Computed values

GGA-PBEsol gives alpha-Zr (-1% biaxial strain in the (0001) plane) a phonon resistivity ρph perpendicular to c at T = 300 K of 57.59 μΩ·cm, a 300 K lattice-scattering resistivity along c of 43.94 μΩ·cm and an electron mean free path at 300 K of 2.883 nm. Experiment gives unstrained Zr (hexagonal, P63/mmc) a resistivity of 40 μΩ cm (273 K). Experiment gives unstrained Zr (α hcp, P63/mmc) a resistivity of 40 μΩ cm. r²SCAN predicts that L10 PdAg (P4/mmm) has a phonon resistivity ρph perpendicular to c at T = 300 K of 2.090 μΩ·cm, a 300 K lattice-scattering resistivity along c of 2.001 μΩ·cm, a λ of 0.109 and an electron mean free path at 300 K of 54.83 nm. GGA-PBEsol gives kotulskite (PdTe) (P63/mmc) (-2.4% uniaxial strain along [0001]) a phonon resistivity ρph perpendicular to c at T = 300 K of 23.01 μΩ·cm, a 300 K lattice-scattering resistivity along c of 16.15 μΩ·cm, a λ of 0.649 and an electron mean free path at 300 K of 5.634 nm. In experiments on unstrained PdTe (NiAs-type hexagonal, P63/mmc), the resistivity is 61.7 μΩ cm (single crystal, 300 K, four-probe resistivity). In experiments on unstrained PdTe (P63/mmc), the electron–phonon coupling constant is 0.7 (polycrystal, by McMillan's formula, McMillan formula from Tc and a Debye temperature of 200 K). GGA-PBEsol predicts that NiAs-type IrSn (+1.6% biaxial strain in the (0001) plane) has a phonon resistivity ρph perpendicular to c at T = 300 K of 8.345 μΩ·cm, a 300 K lattice-scattering resistivity along c of 17.27 μΩ·cm, a λ of 0.314 and an electron mean free path at 300 K of 11.49 nm.